Computed values

Task: estimate the HSE06@PBE result for ordered Ga0.5Al0.5N (P3m1) ((0001)-plane biaxial strain: +2.4%, cell clamped out of plane).
Answer: theoretical minimum direct band gap 3.536 eV

Q: What does PET-OMat-S (machine-learned potential) give for Pd2In7Sn3 intermetallic (P3m1)?
A: The V/N is 26.3 Å^3/atom.

Q: What does r2SCAN+SOC give for Ba2TaSnO6 (P4/mmm)?
A: The density of states within about 0.4 eV of the Fermi energy is 0.145 states/eV per atom.

Q: What does LDA give for WHfTe4 (P3m1)?
A: The density of states within about 0.2 eV of the Fermi energy is 0.347 states/eV per atom.

Task: estimate the revPBE result for PdAuSn8 intermetallic (C222) (-1.5% axial strain in the [010] direction).
Answer: density of states within about 0.2 eV of the Fermi energy 0.416 states/eV per atom

Task: estimate the LDA result for AlNbO4 (aluminum orthoniobate) (Cmmm) (+3% axial strain in the [001] direction).
Answer: V/N 10.2 Å^3/atom

Task: estimate the PET-MAD-S 1.6 (machine-learned potential) result for α-aluminium.
Answer: longitudinal wave velocity of the polycrystalline aggregate 6.669 km s⁻¹, polycrystalline transverse sound velocity 3.334 km s⁻¹ and θD from the mean sound velocity 442.5 K
When Al (Fm-3m) is measured, the longitudinal speed of sound is 6.26 km/s (polycrystal, 293 K), the transverse speed of sound is 3.13 km/s (polycrystal, commercial purity foil, ultrasonic velocity) and the Debye temperature is 395 K (fcc).

Q: What does r²SCAN give for baddeleyite-type TiO2 (P21/c)?
A: The V/N is 9.7 Å^3/atom.
Measurements on it find a volume of 8.68 Å³/atom (diffraction).

Q: What does MEAM (force field) give for L10 NiFe (P4/mmm)?
A: The G_VRH is 70.90 GPa, the E_VRH is 188.0 GPa, the elastic stiffness c11 is 332.9 GPa, the elastic stiffness c12 is 90.90 GPa, the elastic stiffness c13 is 111.0 GPa and the elastic stiffness c33 is 325.6 GPa.

Task: estimate the rev-vdW-DF2 result for Ga2GeTe4 (R3m) (ε_biax = +1.6% in the (0001) plane).
Answer: a-axis length 4.139 angstrom, unit-cell parameter c 38.88 angstrom, calculated density 6.239 g/cm3, mean nearest-neighbour distance 2.822 angstrom, minimum distance from Ga to its nearest neighbors 2.763 angstrom and largest Ga–ligand distance in the first coordination shell 3.065 angstrom

Q: What does GGA-PBEsol give for the magnesium zirconium titanium oxide Mg2ZrTiO6 (P4mm)?
A: The theoretical energy gap is 2.85 eV.

Q: What does AM05 give for the indium aluminum arsenide InAl5As6 (P3m1) ([1-100]–[11-20] shear strain: +3.6%)?
A: The directional harmonic mean hole mass ⟨1/mh*⟩⁻¹ is 0.248 mₑ, the strain energy is 4.028 meV per atom and the shear stress is 1.484 GPa.

Q: What does GGA-PBE give for MnFe2Co intermetallic (P-6m2) (remark: doubtful)?
A: The V/N is 10.6 Å^3/atom.

Task: estimate the PET-MAD-S 1.6 (machine-learned potential) result for ordered W0.5Mo0.5 (R-3m).
Answer: bulk elastic modulus 216 GPa

Task: estimate the LDA result for NaCl-type gallium mononitride (ε = +1.6% along [111], all other strain components zero).
Answer: theoretical minimum direct band gap 2.962 eV
Measurements on unstrained GaN (wurtzite, P63mc) find a band gap of 3.5 eV.

Q: What does PET-OMat-S+D3(BJ) (machine-learned potential) give for rock-salt caesium bromide (remark: without LO-TO splitting)?
A: The highest phonon wavenumber at q = 0 (without LO–TO splitting) is 72 1/cm.
As measured, CsBr (Pm-3m) has a highest zone-centre phonon of 76.39 cm⁻¹ (measured phonon dispersion).

Task: estimate the GGA-PBEsol result for CdMgSSe (Pmm2).
Answer: electron band mass 0.16 mₑ

Task: estimate the r²SCAN result for AsCd2Cl (R-3m) (at p = 4 GPa).
Answer: theoretical energy gap 0.00 eV

Task: estimate the LDA result for PdAuAgIn (F-43m) (-1.5% biaxial strain in the (111) plane).
Answer: a-axis length 6.386 angstrom, calculated density 13.43 g/cm3, mean nearest-neighbour distance 2.745 angstrom, minimum distance from Ag to its nearest neighbors 2.746 angstrom, largest Ag–ligand distance in the first coordination shell 2.821 angstrom and lattice strain Δd/d0 of the (111) planes 1.359 %

Q: What does MACE-MPA-0 (machine-learned potential) give for NbTe4 (niobium tetratelluride) (P4/mcc)?
A: The bulk elastic modulus is 43 GPa.

Task: estimate the PBE0 result for the yttrium scandium nitride YScN2 (P4/mmm) ([001]–[110] shear strain: +3.6%).
Answer: theoretical energy gap 1.62 eV

Task: estimate the r2SCAN+D4 result for the strontium cadmium zinc arsenide SrCdZnAs2 (P3m1) ((0001)-plane biaxial strain: +3%, cell clamped out of plane).
Answer: theoretical minimum direct band gap 0.304 eV

Task: estimate the GGA-PBEsol result for the iridium nickel silicide IrNiSi2 (Pmm2).
Answer: theoretical energy gap 0.00 eV

Task: estimate the GGA-PBE result for Sn3Al intermetallic (P-6m2).
Answer: E_f 0.14 eV/atom